{"compound": "Y3Ru2Pt", "space_group": "P4/mmm", "method": "r2SCAN+rVV10", "volume [Å3/atom]": 19.8}
{"compound": "tetragonal cadmium cobalt phosphide (CdCo2P2)", "space_group": "I4/mmm", "method": "LDA", "volume [Å3/atom]": 12.7}
{"compound": "trigonal Hf2VS3Te3", "space_group": "P3m1", "method": "rVV10", "volume [Å3/atom]": 25.4}
{"compound": "cubic rubidium arsenide (Rb3As)", "space_group": "Fm-3m", "method": "PET-OMAD-S (machine-learned potential)", "volume [Å3/atom]": 36.9}
{"compound": "tetragonal silver yttrium sulfide (AgYS2)", "space_group": "I41/amd", "method": "r2SCAN", "volume [Å3/atom]": 22.0}
{"compound": "trigonal cesium hexachlorotitanate (Cs2TiCl6)", "space_group": "P-3m1", "measured": "Cs2TiCl6 (Fm-3m): volume 29.64 Å³/atom (diffraction)", "method": "r2SCAN", "volume [Å3/atom]": 29.9}
{"compound": "tetragonal beryllium magnesium cadmium selenide (BeMgCd2Se4)", "space_group": "P-42m", "method": "r2SCAN+D3(BJ)", "volume [Å3/atom]": 24.5}
{"compound": "B2NP", "space_group": "P-4m2", "system": "-1.2% biaxial strain in the (110) plane", "method": "PBEsol", "volume [Å3/atom]": 8.4}
{"compound": "MgCdS2", "space_group": "Pc", "method": "PET-OMat-S+D3(BJ) (machine-learned potential)", "volume [Å3/atom]": 22.5}
{"compound": "cubic TaNbW2 intermetallic", "space_group": "Fm-3m", "method": "r2SCAN", "volume [Å3/atom]": 16.8}
{"compound": "trigonal Lu2O2Te", "space_group": "P-3m1", "system": "under biaxial strain of +1% in the (10-10) plane", "method": "r2SCAN+D4", "volume [Å3/atom]": 17.9}
{"compound": "HfTiN2S", "space_group": "I4mm", "system": "-0.5% biaxial strain in the (001) plane", "method": "MS0", "volume [Å3/atom]": 18.2}
{"compound": "trigonal cadmium sulphide (CdS)", "space_group": "P3121", "measured": "CdS (F-43m): volume 24.81 Å³/atom (diffraction)", "method": "BLYP", "volume [Å3/atom]": 24.1}
{"compound": "tetragonal calcium palladium hydride (Ca2PdH4)", "space_group": "I4/mmm", "method": "LAK", "volume [Å3/atom]": 13.0}
{"compound": "Li2PbGeTe3Se", "space_group": "Cm", "method": "HSE06", "volume [Å3/atom]": 29.7}
{"compound": "Li2Nb2Se3S", "space_group": "P3m1", "method": "MS2", "volume [Å3/atom]": 17.4}
{"compound": "trigonal SnPbSi2Te6", "space_group": "P312", "method": "rVV10", "volume [Å3/atom]": 33.2}
{"compound": "Hf2Ti2O", "space_group": "P-3m1", "method": "PBEsol", "volume [Å3/atom]": 16.1}
{"compound": "delafossite silver aluminate", "space_group": "R-3m", "system": "under biaxial strain of -1.5% in the (10-10) plane", "measured": "unstrained AgAlO2 (P63/mmc): volume 11.09 Å³/atom (diffraction)", "method": "PET-MAD-S 1.6 (machine-learned potential)", "volume [Å3/atom]": 10.8}
{"compound": "CaZrBi2", "space_group": "R-3m", "system": "-2.4% uniaxial strain along [1-100]", "method": "PET-OMat-S (machine-learned potential)", "volume [Å3/atom]": 30.2}
{"compound": "tetragonal InSn intermetallic", "space_group": "P4/mmm", "system": "at 2 gigapascals", "method": "optB88-vdW", "volume [Å3/atom]": 27.9}
{"compound": "Ta2AuAl", "space_group": "I4/mmm", "method": "HSE06", "volume [Å3/atom]": 16.8}
{"compound": "orthorhombic Li2GeSe2Te", "space_group": "Imm2", "method": "PET-OMAD-S (machine-learned potential)", "volume [Å3/atom]": 25.1}
{"compound": "orthorhombic In5P2As2Sb", "space_group": "Imm2", "method": "r2SCAN", "volume [Å3/atom]": 28.6}
{"compound": "Sr2AgSb", "space_group": "R-3m", "method": "rMS-RPBEl", "volume [Å3/atom]": 32.4}
{"compound": "orthorhombic Ga5As4P", "space_group": "Imm2", "method": "HSE06", "volume [Å3/atom]": 22.4}
{"compound": "monoclinic Si7C", "space_group": "Pm", "method": "HSE06", "volume [Å3/atom]": 17.2}
{"compound": "tetragonal Ir2InGa intermetallic", "space_group": "P4/mmm", "method": "r2SCAN", "volume [Å3/atom]": 15.3}
{"compound": "tetragonal NiAu4 intermetallic", "space_group": "I4/m", "method": "HISS", "volume [Å3/atom]": 16.1}
{"compound": "rhombohedral calcium aluminum antimonide (CaAl2Sb2)", "space_group": "R-3m", "method": "PET-OMAD-S (machine-learned potential)", "volume [Å3/atom]": 27.8}
{"compound": "tetragonal Na3Pd intermetallic", "space_group": "I4/mmm", "method": "MACE-MPA-0 (machine-learned potential)", "volume [Å3/atom]": 23.2}
{"compound": "rhombohedral magnesium cyanamide (MgCN2)", "space_group": "R-3m", "system": "at 16 gigapascals", "method": "LDA", "volume [Å3/atom]": 9.4}